Calculated properties

* ZrVSe2Te2 in Pm, no. 6, atomically thin sheet, 2-layer slab: r2SCAN meta-GGA (remark: doubtful) E_vac − EF 5.08 eV
* PbSnS2 in C2/m, (100) surface, 14.4 Å film: DFT (PBEsol) E_vac − EF 4.05 eV [experiment: Sn0.5Pb0.5S (alloy, orthorhombic layered (SnS type), Pnma): work function = 4.2 eV (film, (100) face, UPS)]
* VTeSe in P3m1, no. 156, atomically thin sheet, 2-layer slab: DFT-LDA (remark: doubtful) E_vac − EF 5.29 eV
* (110)-oriented cubic lanthanum dihydride surface, 7.9-Å-thick slab: revPBE+D3(BJ) E_vac − EF 1.73 eV
* VWSi4 (vanadium tungsten silicide) in C2/m, no. 12, (110) surface, 5.9-Å-thick slab: DFT (PBE) E_vac − EF 4.88 eV
* RuRhAl2, (110) film, about 10 Å thick, with Ge for the outermost Al: PW91 E_vac − EF 4.82 eV
* NbWTe3S, atomically thin sheet: DFT-LDA (remark: doubtful) E_vac − EF 4.92 eV
* FeCoSeTe in Pmm2, no. 25, atomically thin sheet, 3-layer slab: DFT-LDA (remark: doubtful) E_vac − EF 4.06 eV
* (0001)-oriented titanium sesquioxide surface in R-3c, no. 167, 11.5-Å-thick slab: DFT (PBE) E_vac − EF 2.95 eV [experiment: Ti2O3 (R-3c): work function = 3.9 eV (single crystal, (10-12) face, UHV cleaved)]
* (11-20)-oriented ZnSiCS surface in R3m, no. 160, 4.9-Å-thick slab: DFT (PBEsol) E_vac − EF 4.66 eV
* SrAl4 in I4/mmm, (100) surface, 8.8 Å film: r2SCAN+D4 E_vac − EF 3.75 eV [experiment: SrAl4 (body-centred tetragonal, I4/mmm): work function = 3.05 eV (film, (001) face, UPS secondary electron cutoff)]
* TaSn2S3Se3, I substituting for S (site 1 of 3) in a sheet, 1 in 9: DFT (PBEsol) (remark: doubtful) E_vac − EF 5.32 eV
* hcp Cd in P63/mmc, (0001) surface, 15.9 Å film: PBEsol+D3(BJ) E_vac − EF 3.94 eV [experiment: Cd (P63/mmc): work function = 4.08 eV]
* (100)-oriented ε-Ag3Sn surface, 7.2-Å-thick slab: DFT (PBE) E_vac − EF 4.30 eV
* LiOsO3 in R-3c, (11-20) surface, 7.6 Å film: r2SCAN+rVV10 E_vac − EF 5.27 eV
* (100)-oriented Si3CGe2 surface in I-4m2, no. 119, 5.4-Å-thick slab: DFT (PBEsol) E_vac − EF 4.98 eV